Within r²SCAN+rVV10, InGeSe (#166) is found to have a volume of 27.2 Å³ per atom. Within r2SCAN, RbNbO3 (R3m) is found to have a volume of 13.7 Å³ per atom. Experiment gives RbNbO3 (P-1) a volume of 17.27 Å³/atom (diffraction). Co4Fe3Si (#229) was studied in r2SCAN, where its bulk modulus equals 210 GPa. tungsten dioxide (WO2) (#60) was studied in r2SCAN, where its formation energy equals -2.05 eV per atom. As measured, WO2 (P21/c) has a formation enthalpy of -589.5 kJ/mol (298.15 K). Within HSE06, tungsten trioxide (WO3) (#62) is found to have a calculated least direct gap of 3.00 eV, a calculated band gap with spin-orbit coupling of 2.87 eV and a density of 7.00 g/cm³. As measured, WO3 (P21/c) has a smallest direct gap of 3.5 eV (direct optical gap, photoelectrochemical), a band gap of 2.7 eV (indirect) and a density of 7.16 g/cm³. Within r2SCAN, Hf3La2NTe2 (#139) is found to have a shear modulus of 41 GPa and a Young's modulus of 105 GPa. CsPdSe (C2/m) was studied in r2SCAN, where its calculated band gap equals 0.00 eV. Mo2HgCaO8 (#82) was studied in r2SCAN, where its shear modulus equals 26 GPa and its Young's modulus equals 72 GPa. the SnGa2MgN4 (1 1 2) surface (#121) was studied in r2SCAN (remark: may be polar), where its surface energy equals 2.05 J/m². Within r2SCAN, Ba4Cu7Sc2AlO6 (I4/mmm) is found to have a volume of 16.7 Å³ per atom. SnAl2BeN4 (#8) was studied in r2SCAN, where its shear modulus equals 116 GPa and its Young's modulus equals 288 GPa. BaVO3Cl (Pnma) was studied in r²SCAN+rVV10, where its formation energy equals -2.94 eV per atom. Within HSE06, Bi22YGdAs8Te24 (#1) is found to have a calculated band gap of 0.58 eV. Within r2SCAN, the (0 1 0) surface of lanthanum niobate (LaNbO4) (#36) is found to have a surface energy of 0.76 J/m². the Rh3ErGe2 (1 2 1) surface (#74) was studied in r2SCAN, where its work function equals 4.44 eV. Mn8Zn7Mg20O35 (#148) was studied in r2SCAN, where its calculated band gap equals 1.72 eV. the Mg3B2N4 (0 0 1) surface (#68) was studied in r2SCAN, where its surface energy equals 1.06 J/m². Y30CsN30 (#69) was studied in r²SCAN+rVV10, where its formation energy equals -1.92 eV per atom. Within r²SCAN+rVV10, olivine-type Mg2SiS4 is found to have a magnetic moment of 0.00 μB per atom. A neutral Si monovacancy (VSi) in α-pentatantalum trisilicide (silicon chemical potential at its upper limit) was studied in r2SCAN, where its formation energy equals 2.31 eV. Within r2SCAN, VTaSi (#189) is found to have a magnetic moment of 0.42 μB per atom. Within r2SCAN, the CoFe6Ge (11-20) surface (#166) is found to have a surface energy of 2.17 J/m². V3NiCsO9 (#188) was studied in r2SCAN, where its mean surface energy of the equilibrium shape equals 0.42 J/m², its flatness of the equilibrium shape equals 1.55, its elongation of the equilibrium shape equals 1 and its formation energy of a 5 nm particle equals -2.309 eV per atom. Within HSE06, silicon monosulfide (SiS) (#63) is found to have a calculated least direct gap of 0.86 eV. PtMo2N (#194) was studied in r2SCAN, where its shear modulus equals 102 GPa and its Young's modulus equals 274 GPa. TaPt (P4/nmm) was studied in r2SCAN, where its formation energy equals -0.68 eV per atom. LiCuCdSiSe2S2 (Pc) was studied in r²SCAN+rVV10, where its bulk modulus equals 58 GPa. Within r2SCAN, Pa3Y3Ge2Si9 (#51) is found to have a shear modulus of 54 GPa and a Young's modulus of 140 GPa. The (0001) surface of Pb2RuI6 (P-31m) was studied in r2SCAN, where its surface energy equals 0.02 J/m². Within r2SCAN, ZnCo8V12Si3 (#166) (remark: the magnetic order is undecided) is found to have a magnetic moment of 0.56 μB per atom. Within r2SCAN, Hf2Nb2C3As (P63/mmc) is found to have a volume of 13.3 Å³ per atom. Within HSE06, hafnium oxide (HfO2) (#12) is found to have a calculated band gap of 6.59 eV. In experiments on HfO2 (phase not stated), the band gap is 5.8 eV (approximate).